First-principles data

According to PBE+D3(BJ), MoVS2Se2 (P-6m2) ((0001) biaxial strain, ε = -1.5%) has an electronic DOS in a window of about ±0.2 eV centered on the Fermi energy of 0.456 states/eV per atom, a spin polarization near the Fermi level of -34.29 %, a largest local magnetic moment (spin contribution) of 0.610 μ_B, an energy relative to the unstrained structure of 6.152 meV atom⁻¹ and a mean in-plane normal stress in the tension-positive convention of -3.506 GPa.

According to SevenNet-l3i5 (machine-learned potential), A15 Mo3Ga has a mean atomic volume of 15.4 Å3/atom. Measurements on Mo3Ga (Pm-3n) find a volume of 15.06 Å³/atom (65 K, diffraction).

At the DFT-PBEsol level, InAlN2 (indium aluminum nitride) (P3m1) ((0001) biaxial strain, ε = -0.8%) shows a lowest optical-branch frequency at the BZ center (negative for an imaginary mode) of 140.0 cm-1.

At the DFT-PBE level, intermetallic Pd3Fe (I4/mmm) shows a mean atomic volume of 14.7 Å3/atom.

According to PET-OMat-S+D3(BJ) (machine-learned potential), Zr2N2ClBr (Pmm2) (remark: without LO-TO splitting) has a highest phonon wavenumber at q = 0 (without LO–TO splitting) of 646 cm-1.

According to PET-OMAD-S (machine-learned potential), Cd5PbSe6 (cadmium lead selenide) (P-3m1) has a Hill shear modulus of 27.28 GPa, a modulus of elasticity (Hill average) of 71.35 GPa, a single-crystal elastic constant C11 of 95.83 GPa, a single-crystal elastic constant C12 of 41.07 GPa, a single-crystal elastic constant C13 of 47.43 GPa and a single-crystal elastic constant C33 of 92.97 GPa.

At the WC level, LaRu2Ge2 (lanthanum ruthenium germanide) (I4/mmm) ((110) biaxial strain, ε = +2%) shows an electronic DOS in a window of about ±0.2 eV centered on the Fermi energy of 0.483 states/eV per atom.

At the DFT-PBE level, a 2D slab of HfSeTe shows a unit-cell parameter a of 3.871 Å, an average nearest-neighbor distance ⟨d_NN⟩ of 2.756 Å and a z_max − z_min of the atomic positions of 3.338 Å.

According to DFT-PBEsol, intermetallic PdNi (P-6m2) has a mean atomic volume of 12.8 Å3/atom.

At the DFT-PBEsol level, Na2ClI (R-3m) shows a mean atomic volume of 27.9 Å3/atom.

At the CHGNet 0.3.0 (machine-learned potential) level, C (carbon) (R-3) shows a mean atomic volume of 5.7 Å3/atom. Measurements on C (Fd-3m) find a volume of 5.67 Å³/atom (323 K, diffraction).

At the rev-vdW-DF2 level, H2NiO2 (P3m1) (remark: not the ground state) shows a largest local magnetic moment (spin contribution) of 1.545 μ_B and an energy difference ΔE with respect to the P-3m1 phase of 229.4 meV atom⁻¹. Measurements on H2NiO2 (beta, brucite type, P-3m1) find an ordered moment of 2 μB (powder, for Ni, neutron diffraction).